First-principles data

InAlP2 [P-4m2, No. 115], +2.4% biaxial strain in the (100) plane | DFT (PBE) | calculated energy band gap 1.34 eV; vs observed: In0.5Al0.5P (zincblende random alloy, F-43m): smallest direct gap = 2.6 eV (film, low-temperature optical absorption)
Be4SeS3 [P-43m, No. 215] | PBEsol+D3(BJ) (remark: doubtful: the pseudopotential, basis or grid may have caused an error) | calculated energy band gap 3.62 eV
AlBN2 [R3m, No. 160], -3% biaxial strain in the (11-20) plane | PBE0@PBE | calculated energy band gap 4.96 eV
ZnSe | HSE06 hybrid DFT | calculated energy band gap 2.50 eV; vs observed: band gap = 2.58 eV (298 K)
LiF [Fm-3m] | HSE06@PBE | calculated energy band gap 11.43 eV; vs observed: band gap = 14.2 eV
tetragonal rutile SnO2 | DFT (PBE) | calculated energy band gap 0.63 eV; vs observed: band gap = 3.6 eV (n-type)
ZrSiC2 [R3m, No. 160], +2.25% uniaxial strain along [0001], other dimensions held | DFT (PBE) | calculated energy band gap 0.94 eV
wurtzite BN | DFT (PBEsol) | calculated energy band gap 4.95 eV; vs observed: BN (hexagonal, P63/mmc): band gap = 5.9 eV (direct)
HfZrMo2N4 [P4/mmm, No. 123], on the lattice of HfZrTi2N4 | rVV10 | calculated energy band gap 0.00 eV
Sc2C [R-3m, No. 166], on the lattice of Y2C | DFT (PBEsol) | calculated energy band gap 0.00 eV
InAl2P2As [I-4m2, No. 119], -3% biaxial strain in the (001) plane | HSE06@PBE | calculated energy band gap 1.91 eV
TiSiC2 [P-4m2, No. 115] | PBEsol0 | calculated energy band gap 2.26 eV
cubic BAs [F-43m], at 12 GPa | PBE0 | calculated energy band gap 2.49 eV; vs observed: BAs (zincblende, F-43m) at ambient pressure: band gap = 1.83 eV (single crystal, UV-Vis transmission)
B2NP [Amm2, No. 38], -1.5% uniaxial strain along [100] | GW (G₀W₀@PBEsol) | calculated energy band gap 1.04 eV
Nb, at 1.5 GPa | r2SCAN meta-GGA | calculated energy band gap 0.00 eV; vs observed: Nb (Im-3m) at ambient pressure: band gap = 0 eV (a metal, no gap)
CuAu-type InGaP2 | GW (G₀W₀@PBE) | calculated energy band gap 1.63 eV; vs observed: Ga0.5In0.5P (alloy, F-43m): band gap = 1.98 eV